First-principles data

PBE predicts that the (010) surface of InSn in Cmme (4.6 Å film) has a density of states within about 0.2 eV of the Fermi energy of 0.762 states/eV per atom.
r2SCAN predicts that the (010) surface of Fe3Co in Cmmm (4.0 Å film) has a magnetic moment of 2.6 μB/atom.
MACE-MPA-0 (machine-learned potential) predicts that P substituting for O (3-fold site) in SrAg4PbO4 in C2 (1 in 12) has a substitution energy E_sub of 2.5 eV.
r2SCAN predicts that ordered Ge₁.₅Sn₁.₅N₄ in Pm (remark: doubtful) has a harmonic average of the effective mass of holes over crystal directions of 2.439 m_e.
PBEsol gives N substituting for O (site 1 of 3) in Ta2O5 in Cmmm (1 in 20) a computed maximum gap around the Fermi energy of 1.090 eV and a computed E_LUMO − E_HOMO of 0.587 eV. In experiments on undoped Ta2O5 (phase not stated), the band gap is 4.0 eV (approximate).
PBE+D3(BJ) gives an atomically thin sheet of ordered In₀.₅Ga₀.₅S in R3m (3-layer slab) (remark: doubtful) an E_vac − E_CBM of 5.1 eV.
B3LYP gives HfGeSi4N8 in R3m a computed band-gap energy of 3.4 eV.
r2SCAN predicts that Bi substituting for Ge in rhombohedral CsGeBr3 in R3m (1 in 7) (remark: doubtful: it includes the strain energy of another functional's geometry) has a substitution energy E_sub of 1.0 eV.
r2SCAN+D3(BJ) predicts that an atomically thin sheet of ordered GaSe₀.₅S₀.₅ in P3m1 (2-layer slab) has a cleaving energy of 0.3 J m⁻².
PBE gives a substitutional fluorine impurity at the nitrogen site (site 1 of 3) in Zr₆CN₃ in R3 (substituted fraction x = 1/9) a density of states within about 0.4 eV of the Fermi energy of 0.527 states/eV per atom.
PBEsol gives rutile tin dioxide(001) surface (4.8 Å thin film) an ionization potential (IP) of 6.3 eV. In experiments on SnO2 (P42/mnm), the ionisation energy is 7.9 eV.
PBE+D3 predicts that langasite-type Zn₃Ba₃P₂TeO₁₄ has an E_f of -2.2 eV atom⁻¹.
mBJ predicts that a substitutional silicon impurity at the nitrogen site (next to 1 Ge and 3 Zn) in zinc germanium nitride in R3m (biaxially strained by -0.8% in the ordered crystal's own (0001) plane, 1 out of 14) has a net magnetic moment of the simulation cell (spin only) of 1.09 Bohr magnetons and a largest atomic spin magnetic moment of 0.280 Bohr magnetons.
RPBE gives ZrMoS4 in P-6m2 a density of states within about 0.4 eV of the Fermi energy of 0.172 states/eV per atom.
PET-OMat-S (machine-learned potential) gives zinc blende mercury telluride an atomic volume of 37 Å3/atom. When it is measured, the volume is 34.01 Å³/atom (diffraction).
PBEsol predicts that a substitutional tin impurity at the gallium site in α-gallium oxide in R-3c (substituted fraction x = 1/16) has a lattice parameter a of 5.061 Å, a c-axis length of 13.58 Å, an average distance from the dopant site to its 6 nearest neighbors of 2.098 Å and a ΔV_atom/V_atom of 3.158 %.
PBEsol predicts that a substitutional chlorine impurity at the oxygen site (4-fold site) in ordered Sn₀.₅Si₀.₅O₂ in Cmmm (substituted fraction x = 1/16) has a lattice parameter a of 6.146 Å, a cell parameter along the b axis of 6.791 Å, a c-axis length of 3.150 Å, an average distance from the dopant site to its 4 nearest neighbors of 2.520 Å and a ΔV_atom/V_atom of 10.05 %.
LDA gives ZrHfC(100) surface in Pmn2₁ (6.6 Å thin film) a surface energy σ of 2.8 J m⁻².
rev-vdW-DF2 gives Pt₄S₄Se₃Te in P1 a density of states within about 0.4 eV of the Fermi energy of 0.221 states/eV per atom.
GLLB-SC gives the (10-10) surface of wurtzite CdS in P63mc (3.6 Å film) a computed minimum direct energy gap of 3.567 eV. In experiments on bulk CdS (P63mc), the band gap is 2.4 eV (295 K).
PBEsol gives Mg₈Te₃SSe₄ in R-3m an electron effective mass m* of 0.25 m_e.
PET-OMAD-S+D3(BJ) (machine-learned potential) gives a neutral silicon-site vacancy in C40 molybdenum disilicide (27-atom host supercell, Mo-rich regime) a defect formation enthalpy ΔH_f of 0.8 eV.
r2SCAN+D3(BJ) predicts that a substitutional tantalum impurity at the zirconium site in TiZr₂Se₆ in C2/m (substituted fraction x = 1/6) has a density of states within about 0.4 eV of the Fermi energy of 0.310 states/eV per atom.
GLLB-SC gives a sheet of orthorhombic GeS in Pnma (2 layers) (remark: doubtful) an electron effective mass m* of 0.30 m_e.